First-principles data

According to r2SCAN+rVV10, In<sub>2</sub>SiSe<sub>5</sub> (Pnnm, No. 58) has a computed least direct gap of 1.46 eV.

According to HSE06, FeBeSi (I4mm) has a computed least direct gap of 2.09 eV.

At the HSE06+D3 level, Sr<sub>4</sub>SnTe<sub>4</sub>Se (R3m, No. 160) shows a computed least direct gap of 2.09 eV, a density of 5.30 g/cm³ and an energy above competing phases of 33 meV/atom.

According to r2SCAN+rVV10, Ag2SnTe2S (Cmc21) has a computed least direct gap of 0.25 eV.

At the r2SCAN+U level, Lu5Cu3O12 (Pc) shows a computed least direct gap of 0.47 eV.

According to HSE06, B2 rubidium bromide has a computed least direct gap of 5.57 eV. Experimentally, RbBr (Fm-3m) has a band gap of 7.5 eV (at an uncertain temperature).

According to r2SCAN+rVV10, ZnTiSb2O6 (P-1) has a computed least direct gap of 2.54 eV.

According to HSE06, AgZnGaSe<sub>3</sub> (Cm, No. 8) has a computed least direct gap of 1.18 eV.

At the r²SCAN level, K2VO(SeO4)2 (Cc) shows a computed least direct gap of 2.36 eV.

At the HSE06 level, CsEuYF<sub>7</sub> (Cm, No. 8) shows a computed least direct gap of 5.08 eV.

At the HSE06 level, Cs<sub>6</sub>LiTl<sub>5</sub>Sn<sub>7</sub> (P1, No. 1) shows a computed least direct gap of 1.19 eV and a computed band gap with spin-orbit coupling of 1.13 eV.

At the r2SCAN+U level, NiCr<sub>3</sub>O<sub>6</sub> (P2<sub>1</sub>, No. 4) shows a computed least direct gap of 0.38 eV.

At the r²SCAN level, KOsBeH<sub>7</sub> (P-1, No. 2) shows a computed least direct gap of 4.36 eV.

According to HSE06, RaAu2SnS4 (Pban) has a computed least direct gap of 2.55 eV.

According to r²SCAN, Al<sub>2</sub>RhO<sub>5</sub> (C2/c, No. 15) has a computed least direct gap of 0.56 eV.

According to r²SCAN, SrTa<sub>2</sub>S<sub>6</sub> (P-31m, No. 162) (spin polarisation off) has a computed least direct gap of 1.64 eV.

At the HSE06 level, ordered MgTe<sub>0.8</sub>S<sub>0.2</sub> (R3m, No. 160) shows a computed least direct gap of 2.73 eV and a computed band gap with spin-orbit coupling of 2.44 eV.

At the HSE06 level, InGaS3 (Cmc21) shows a computed least direct gap of 2.91 eV. Experiment gives InGaS3 (P61) a band gap of 2.73 eV (imaging spectroscopic ellipsometry).

According to HSE06, Lu<sub>2</sub>Cd(NO<sub>3</sub>)<sub>8</sub> (I-4, No. 82) has a computed least direct gap of 5.47 eV, a density of 2.45 g/cm³ and an energy above competing phases of 22 meV/atom.

According to HSE06, K<sub>8</sub>SrCdW<sub>4</sub>ReO<sub>20</sub>(AsO<sub>4</sub>) (P1, No. 1) has a computed least direct gap of 4.22 eV, a density of 4.03 g/cm³ and an energy above competing phases of 24 meV/atom.

At the HSE06 level, Ta<sub>2</sub>NbO<sub>8</sub> (P2, No. 3) shows a computed least direct gap of 4.29 eV.

At the r2SCAN+rVV10 level, ZnGaTe<sub>2</sub>I (Cm, No. 8) shows a computed least direct gap of 1.88 eV.

At the HSE06 level, TlFeTe2 (No. 14) shows a computed least direct gap of 1.23 eV and a computed band gap with spin-orbit coupling of 1.18 eV. When TlFeTe2 (phase not stated) is measured, the band gap is 0.42 eV (electrical conductivity vs temperature).

According to r²SCAN, GaMo<sub>3</sub>O<sub>6</sub> (P-1, No. 2) has a computed least direct gap of 0.18 eV.

According to r2SCAN+rVV10, CaSiAs2S6 (C2) has a computed least direct gap of 2.38 eV.

At the r2SCANh level, yttrium zirconate (Y<sub>2</sub>Zr<sub>2</sub>O<sub>7</sub>) (P-1, No. 2) shows a computed least direct gap of 5.01 eV, a computed band gap with spin-orbit coupling of 4.77 eV, a density of 5.46 g/cm³ and an energy above competing phases of 49 meV/atom.

At the r²SCAN level, delafossite copper tantalum nitride (spin polarisation off) shows a computed least direct gap of 0.99 eV.

At the HSE06 level, RbThTiS<sub>4</sub> (P4/nmm, No. 129) shows a computed least direct gap of 1.84 eV, a density of 4.48 g/cm³ and an energy above competing phases of 40 meV/atom.

According to HSE06, YNiSb (F-43m, No. 216) has a computed least direct gap of 1.50 eV and a computed band gap with spin-orbit coupling of 0.38 eV.

According to HSE06, BaMgAsF (R-3m, No. 166) has a computed least direct gap of 2.65 eV and a computed band gap with spin-orbit coupling of 2.29 eV.

At the HSE06 level, Sc2Se3 (R-3c) shows a computed least direct gap of 2.14 eV. Experiment gives Sc2Se3 (Fddd) a band gap of 2.13 eV.

According to HSE06, luzonite Cu<sub>3</sub>AsS<sub>4</sub> has a computed least direct gap of 0.87 eV. Experiment gives it a band gap of 1.2 eV.